Computed values

Compound	Symmetry	System	experiment	Method	V/N [Å³/atom]
ScCl₃	P2₁/c	at 8 GPa	ScCl3 (R-3) at ambient pressure: volume 26.11 Å³/atom (293 K, diffraction)	rev-vdW-DF2	19
CoNi₂Cu₃Al₆	Pm	-	-	DFT-HSE06	12
ZrMo₃Se₂Te₆	P3m1	-	-	rev-vdW-DF2	25
W₃C	Pnma	-	-	PET-OMat-S (machine-learned potential)	13